Simulation summary

vdW-DF-cx run on NiPS₃ (nickel phosphorus trisulfide) (space group C2/m, monoclinic) finished: volume = 17.8 Å³/atom
DFT-PBE run on LiLuF₄ (lithium lutetium fluoride) (space group I4₁/a, tetragonal) finished: energy of formation = -3.69 eV/atom
an optimally tuned hybrid with spin-orbit coupling run on 1T-germanium diiodide, r2SCAN+rVV10 optimized structure finished: computed band gap = 2.75 eV; vs experiment: band gap 2.59 eV (optical measurement)
B3LYP run on ErPdSb (space group F-43m) (remark: 4f levels left out) finished: computed band gap = 0.88 eV; vs experiment: band gap 0.28 eV (polycrystal, Arrhenius slope of high-temperature resistivity)